First-principles data

crystal, space group, case, measured, method, remark, result
titanium(II) selenide, P6₃/mmc, -1% uniaxial strain along [0001], -, LDA (VWN), -, density of states within about 0.2 eV of the Fermi level 0.605 states/eV per atom; mean Fermi velocity 2.442 10⁵ m/s
LiRhF₄, Cmmm, -1.2% uniaxial strain along [010], -, DFT-HSE06, -, volume 11.4 Å³/atom
Hf₂ZrS₂Se₄, C2/m, -3% biaxial strain in the (001) plane, -, DD-RSH-CAM, -, calculated smallest direct gap 1.212 eV
HfTiN₂S, I4mm, -1% biaxial strain in the (001) plane, -, PET-OMAD-S (machine-learned potential), -, lowest optical phonon at the zone centre (negative if imaginary) 52.20 cm⁻¹
Mn₂CoGe, F4̄3m, +0.75% uniaxial strain along [001], -, DFT-r2SCAN, -, lowest optical phonon at the zone centre (negative if imaginary) 154.1 cm⁻¹
ZrGaGe₂, I4/mmm, -, -, DFT-r2SCAN, -, density of states within about 0.2 eV of the Fermi level 0.547 states/eV per atom; mean Fermi velocity 5.052 10⁵ m/s
Ca₃PBrI₂, Pm, -, -, r2SCAN+SOC, -, volume 38.9 Å³/atom
Co2NiCu3Sn6, R-3, at 12 GPa, -, DFT-PBEsol, without LO-TO splitting, highest zone-center phonon frequency 302 cm-1
indium gallium zinc oxide, R3m, "+1% biaxial strain in the (10-10) plane, other dimensions held", "unstrained InGaZnO4 (R-3m): band gap = 3.27 eV (powder, optical gap)", DFT-r2SCAN, -, calculated smallest direct gap 1.618 eV
wurtz-stannite Ag₂CdSiS₄, -, +1.2% shear strain between [010] and [100], -, DFT-r2SCAN, without LO-TO splitting, highest zone-center phonon frequency 520 cm-1
As₄Se₃SCl₄, Cm, -, -, r2SCAN+D3(BJ), -, density 3.945 g/cm³; mean distance to the nearest neighbour 2.444 Å; lattice constant a 12.32 Å; lattice constant b 7.497 Å; lattice constant c 8.910 Å; β of the conventional cell 133.4 °
Sr2CdO2ClBr, I4mm, -, -, MACE-MPA-0 (machine-learned potential), -, formation energy -2.16 eV/atom
BaSrN2Cl, P-1, -, -, DFT-r2SCAN, -, mean distance from Ba to its 5 nearest neighbours 2.778 Å
K₄SSe, C2/m, -, -, rVV10, -, volume 30.0 Å³/atom
TaRh2B4, Immm, -0.75% uniaxial strain along [001], -, SevenNet-0 (machine-learned potential), doubtful: it relaxed to a cell whose proportions differ from the given one's by over 8%, volume 9.8 Å³/atom
ReO3-type scandium(III) fluoride, -, -, -, DFT-HSE06, -, calculated band gap 8.77 eV